First-principles data

ZrFeNi₆ [#123] / r2SCAN+rVV10 / density of electronic states g(E) within roughly 0.2 eV on either side of the Fermi level: 0.538 states/eV per atom / spin polarisation in the vicinity of the Fermi level: -59.23 % / largest local magnetic moment (spin contribution): 3.349 μB
Ta₂FeIr₂NiZn₂ [#115] / DFT (PBEsol) / heat of formation: -0.38 eV per atom
ScV₂B₆ [#191], P6/mmm chemical order, 50% hetero-pairs / DFT (PBEsol) / density of electronic states g(E) within roughly 0.4 eV on either side of the Fermi level: 0.302 states/eV per atom
TeO₃ [#40] / rev-vdW-DF2 / mean atomic volume: 15.4 A^3/atom [measured: TeO3 (R-3c): volume = 11.35 Å³/atom (diffraction)]
δ-Al₃Ni₂ [#164], under +4.5% shear between [11̄00] and [112̄0] / HSE12 / density of electronic states g(E) within roughly 0.2 eV on either side of the Fermi level: 0.187 states/eV per atom
NpCo2Si2 [I4/mmm] / MACE-MPA-0 (machine-learned potential) (remark: not the ground state) / heat of formation: -0.50 eV per atom
ZnGeF₆ [#163] / hybrid DFT (HSE06) (remark: doubtful) / hole effective mass (harmonic mean over directions): 4.141 m₀
VAl₂ [#139] / DFT (PBEsol) (remark: not the ground state) / density of electronic states g(E) within roughly 0.2 eV on either side of the Fermi level: 0.962 states/eV per atom / ⟨v_F⟩: 2.702 10⁵ m/s / spin polarisation in the vicinity of the Fermi level: 23.29 % / largest local magnetic moment (spin contribution): 0.507 μB
IrRhNiAg [#35] / DFT (LDA) / calculated band gap: 0.00 eV
Zr₃Mn₂Cu [#65] / DFT (r2SCAN) (remark: doubtful: a missing or small moment may come from starting with too little spin, or none) / heat of formation: 0.05 eV per atom
LiAlO₂ [#194], at a pressure of 8 GPa / hybrid DFT (HSE06) / mean atomic volume: 9.2 A^3/atom [measured: LiAlO2 (P41212) at ambient pressure: volume = 10.43 Å³/atom (345 K, diffraction)]
C15 HfW2 [Fd-3m] / DFT (LDA) / mean atomic volume: 17.5 A^3/atom [measured: volume = 18.16 Å³/atom (diffraction)]
Cd₂Be₃S₅ [#119] / hybrid DFT (HSE06) / calculated band gap: 3.51 eV
C₂N₂S₃ [#62], at a pressure of 6 GPa / r2SCAN+D3(BJ) / mean atomic volume: 15.0 A^3/atom [measured: C2N2S3 (Pnma) at ambient pressure: volume = 20.20 Å³/atom (diffraction)]
Ag₂HgGeS₂Se₂ [#42] / r2SCAN+D3(BJ) (remark: doubtful: it includes the strain energy of another functional's geometry) / heat of formation: -0.26 eV per atom
Mg2Ge [Pnma] / DFT (r2SCAN) / mean atomic volume: 19.8 A^3/atom
Co₆PdRu [#25] / PBEsol+SOC / net magnetization: 1.24 Bohr magnetons per atom
Ag₂TiN₂ [#164] / PET-MAD-S 1.6 (machine-learned potential) / polycrystalline shear modulus in the Voigt-Reuss-Hill approximation: 55.51 GPa / VRH-averaged elastic modulus E: 148.2 GPa / C11: 263.9 GPa / C12: 90.89 GPa / C13: 104.1 GPa / C33: 223.0 GPa
CsPrS2 [R-3m] / HISS / largest local magnetic moment (spin contribution): 2.032 μB
K₂BaSiSe₄ [#121] / DFT (LDA) / hole effective mass (harmonic mean over directions): 1.028 m₀
Cs₂ScCl₅ [#123] / DFT (r2SCAN) / heat of formation: -2.42 eV per atom
ordered Ga₀.₆₂₅Al₀.₃₇₅Se₀.₆₂₅S₀.₃₇₅ [#156] / DFT (LDA) / hole effective mass (harmonic mean over directions): 0.442 m₀
LaCoNiAs₂ [#129] / MACE-MPA-0 (machine-learned potential) / polycrystalline shear modulus in the Voigt-Reuss-Hill approximation: 45.67 GPa / VRH-averaged elastic modulus E: 121.3 GPa / C11: 194.9 GPa / C12: 65.82 GPa / C13: 88.60 GPa / C33: 180.8 GPa
NiPS₃ [#12], uniaxially strained by +3% along [100] / r2SCAN+rVV10 / hole effective mass (harmonic mean over directions): 0.964 m₀ / largest local magnetic moment (spin contribution): 1.369 μB / energy relative to the unstrained structure: 6.881 meV atom⁻¹ / uniaxial tensile stress (negative in compression): 4.002 GPa [measured: unstrained NiPS3 (monoclinic layered honeycomb, C2/m): ordered moment = 1.05 μB (for Ni, quoted from earlier experiment)]
Pb3HfTi2O9 [Pm] / revTPSS (remark: doubtful) / hole effective mass (harmonic mean over directions): 0.502 m₀
CuCoSnSe4 [Imma], +3% biaxial strain in the (001) plane, other dimensions held / PET-OMAD-S (machine-learned potential) / energy relative to the unstrained structure: 17.41 meV atom⁻¹ / half-trace of the in-plane stress tensor (compression negative): 4.287 GPa
Zn₅HgS₄Se₂ [#156] / SevenNet-0 (machine-learned potential) / heat of formation: -0.65 eV per atom
ordered MgHfPt₂Sb₀.₅As₁.₅ [#5] / SevenNet-l3i5 (machine-learned potential) / heat of formation: -0.84 eV per atom
C₂₀H₈O₂ [#14] / SCC-DFTB+LJ (tight binding) / calculated minimum direct energy gap: 2.294 eV
VSn₃Se₈ [#164] / rev-vdW-DF2 / net magnetization: 0.10 Bohr magnetons per atom
ZnAl₂GeO₆ [#146] / hybrid DFT (HSE06) / heat of formation: -2.41 eV per atom
NiPd₅In₄ [#12], constrained to the NiAu₅In₄ lattice / PET-OMat-S (machine-learned potential) / polycrystalline shear modulus in the Voigt-Reuss-Hill approximation: 21.96 GPa / VRH-averaged elastic modulus E: 58.23 GPa / Poisson's ratio ν_H in the Hill approximation: 0.326 / longitudinal sound velocity v_l (polycrystalline): 3.209 km s⁻¹ / speed of sound (shear waves, polycrystal): 1.632 km s⁻¹ / θ_D^el: 196.9 K